{"compound": "In5Sn", "space_group": "R32", "method": "PBEsol", "heat of formation [eV/atom]": 0.01}
{"compound": "ZnWO4", "space_group": "P2/c", "method": "HSE06@PBE", "computed VBM–CBM gap [eV]": 4.73}
{"compound": "half-Heusler GePtTi", "method": "PET-OMAD-S (machine-learned potential)", "modulus of rigidity (Hill average) [GPa]": 58.25, "isotropic Young's modulus in the Voigt–Reuss–Hill (VRH) scheme [GPa]": 155.3, "c11 [GPa]": 205.9, "c12 [GPa]": 130.0, "c44 [GPa]": 77.64, "isotropic Poisson ratio (VRH)": 0.333}
{"compound": "calcite-type BO3Sc", "space_group": "R-3c", "system": "at 1.5 GPa", "method": "r²SCAN", "volume per atom [Å³ per atom]": 10.0, "lab value": "BO3Sc (R-3c) at ambient pressure: volume = 9.93 Å³/atom (diffraction)"}
{"compound": "rock-salt HfC", "space_group": "Fm-3m", "system": "at 12 GPa", "method": "PET-OMAD-S (machine-learned potential)", "modulus of rigidity (Hill average) [GPa]": 175.5, "isotropic Young's modulus in the Voigt–Reuss–Hill (VRH) scheme [GPa]": 434.5, "c11 [GPa]": 627.8, "c12 [GPa]": 100.5, "c44 [GPa]": 132.9, "isotropic Poisson ratio (VRH)": 0.238, "lab value": "HfC (B1 NaCl, Fm-3m) at ambient pressure: C11 = 500 GPa (298 K), C12 = 114 GPa (298 K); HfC (Fm-3m) at ambient pressure: shear modulus = 179 GPa (ceramic, 298 K, self-bonded sintered compact), Young's modulus = 421 GPa (298 K), C44 = 180 GPa; HfC (cubic, Fm-3m) at ambient pressure: Poisson's ratio = 0.18"}
{"compound": "BePd2", "space_group": "I4/mmm", "method": "LDA", "computed VBM–CBM gap [eV]": 0.00}
{"compound": "AlBP2", "space_group": "P-4m2", "method": "PET-OMAD-S (machine-learned potential)", "volume per atom [Å³ per atom]": 15.7}
{"compound": "HfSTe", "space_group": "F-43m", "method": "PBEsol", "volumetric mass density [g cm⁻³]": 7.021, "average nearest-neighbor distance [Å]": 2.641, "a [Å]": 10.86, "average of the 3 shortest interatomic distances from the Hf site [Å]": 2.527}
{"compound": "alpha-GeTe", "space_group": "R3m", "system": "at 1 GPa", "method": "PBE", "computed VBM–CBM gap [eV]": 0.51, "lab value": "GeTe (R3m) at ambient pressure: optical gap = 0.8 eV (crystalline, approximate absorption edge, probably Burstein-shifted above the true gap)"}
{"compound": "B1 CTa", "system": "-0.8% biaxial strain in the (001) plane", "method": "LDA", "volume per atom [Å³ per atom]": 10.7, "lab value": "unstrained CTa (Fm-3m): volume = 11.04 Å³/atom (diffraction)"}
{"compound": "zinc-blende CdSe", "method": "PBEsol", "volumetric mass density [g cm⁻³]": 5.628, "average nearest-neighbor distance [Å]": 2.637, "a [Å]": 6.090, "average of the 4 shortest interatomic distances from the Se site [Å]": 2.637, "lab value": "density = 5.674 g/cm³ (sphalerite), a = 6.05 Å (sphalerite, 298 K)"}
{"compound": "BiLi6Sb", "space_group": "P4/mmm", "system": "1 + 1 superlattice", "method": "r²SCAN", "remark": "doubtful", "a [Å]": 4.662}
{"compound": "CHfOZr", "space_group": "P4/mmm", "method": "r²SCAN", "bulk modulus B [GPa]": 238}
{"compound": "θ-TaN", "space_group": "P-6m2", "system": "+4.5% uniaxial strain along [0001]", "method": "PBE", "volume per atom [Å³ per atom]": 11.3, "lab value": "unstrained TaN (P-6m2): volume = 10.78 Å³/atom (diffraction)"}
{"compound": "ordered Hg0.5Zn0.5Se", "space_group": "P3m1", "method": "PET-OMAD-S (machine-learned potential)", "volume per atom [Å³ per atom]": 25.4}
{"compound": "Cu3Pt", "space_group": "Pm-3m", "system": "at 3 GPa", "method": "PW91", "computed VBM–CBM gap [eV]": 0.00, "lab value": "Cu3Pt (ordered L1_2, Pm-3m) at ambient pressure: band gap = 0 eV (metallic, no gap)"}
{"compound": "B2 MgAg", "space_group": "Pm-3m", "system": "at 2.5 GPa", "method": "PBEsol", "a [Å]": 3.249, "volumetric mass density [g cm⁻³]": 6.401, "average nearest-neighbor distance [Å]": 2.813, "min. Ag–1NN distance [Å]": 2.813, "maximum first-shell bond length around silver [Å]": 2.813, "relative volume change [%]": -3.106, "lab value": "MgAg (beta', Pm-3m) at ambient pressure: density = 6.05 g/cm³ (single crystal, 250 K); MgAg (CsCl type (B2), Pm-3m) at ambient pressure: a = 3.305 Å"}
{"compound": "AlB2N3", "space_group": "I-4m2", "system": "+0.8% biaxial strain in the (001) plane", "method": "MS2", "harmonic mean of the directional hole effective masses [m0]": 0.794, "strain energy per atom [meV per atom]": 1.538, "average in-plane stress (tensile positive) [GPa]": 4.961}
{"compound": "As3MoTaW", "space_group": "P3m1", "system": "on the lattice of TaWMoP3", "method": "optB86b-vdW", "near-Fermi-level density of states (DOS, window half-width ≈ 0.2 eV) [states/eV per atom]": 0.465}
{"compound": "rock-salt CaO", "space_group": "Fm-3m", "system": "+3.6% biaxial strain in the (001) plane", "method": "PBEsol", "harmonic mean of the directional hole effective masses [m0]": 0.836, "strain energy per atom [meV per atom]": 23.65, "average in-plane stress (tensile positive) [GPa]": 7.298}
{"compound": "β-cristobalite O2Si", "space_group": "I-42d", "system": "-4.5% biaxial strain in the (110) plane", "method": "non-SCC DFTB (tight binding)", "strain energy per atom [meV per atom]": 18.45, "average in-plane stress (tensile positive) [GPa]": -4.883}
{"compound": "dolomite C2CaMgO6", "space_group": "R-3", "method": "PET-OMAD-S (machine-learned potential)", "remark": "without LO-TO splitting", "ω_max(Γ) [1/cm]": 1426, "lab value": "highest zone-centre phonon = 1441 cm⁻¹ (295 K, Raman)"}
{"compound": "TiNiSb", "space_group": "F-43m", "method": "PET-OMAD-S (machine-learned potential)", "polycrystalline longitudinal sound velocity [km/s]": 4.990, "transverse sound velocity vt of the polycrystalline aggregate [km/s]": 2.450, "elastic-constant Debye temperature TD [K]": 319.4}
{"compound": "Cu2MgS2", "space_group": "I4/mmm", "method": "r²SCAN", "volumetric mass density [g cm⁻³]": 4.615, "average nearest-neighbor distance [Å]": 2.503, "a [Å]": 3.507, "c-axis length [Å]": 12.61, "average of the 8 shortest interatomic distances from the Mg site [Å]": 2.904}
{"compound": "Al2CuNi", "space_group": "P4/mmm", "method": "PET-OMat-S (machine-learned potential)", "c44 [GPa]": 100.3, "isotropic Poisson ratio (VRH)": 0.321, "polycrystalline longitudinal sound velocity [km/s]": 6.030, "transverse sound velocity vt of the polycrystalline aggregate [km/s]": 3.098, "elastic-constant Debye temperature TD [K]": 444.1}
{"compound": "β-Sn", "system": "at 3 GPa", "method": "LDA", "in-plane ρ0 × λ (⊥ c) [10⁻¹⁶ Ω m²]": 7.645, "ρλ along the c-axis [10⁻¹⁶ Ω m²]": 8.889}
{"compound": "nickeline (NiAs)", "space_group": "P63/mmc", "system": "+1.5% uniaxial strain along [0001]", "method": "CHGNet 0.3.0 (machine-learned potential)", "remark": "without LO-TO splitting", "ω_max(Γ) [1/cm]": 217}
{"compound": "OsTi", "space_group": "Pm-3m", "system": "on the lattice of HfOs", "method": "PBEsol", "bulk modulus B [GPa]": 125}
{"compound": "AlGaN2", "space_group": "R-3m", "method": "PBEsol", "average electron effective mass [m0]": 0.32}
{"compound": "TiRhCoAl", "space_group": "P4mm", "method": "LDA (VWN)", "near-Fermi-level density of states (DOS, window half-width ≈ 0.2 eV) [states/eV per atom]": 0.630, "average band velocity magnitude at EF [10⁵ m/s]": 2.667}
{"compound": "SiVW", "space_group": "F-43m", "method": "r²SCAN", "computed VBM–CBM gap [eV]": 0.00}
{"compound": "AlGa2P3", "space_group": "I-4m2", "method": "PBE", "computed direct band gap [eV]": 1.751}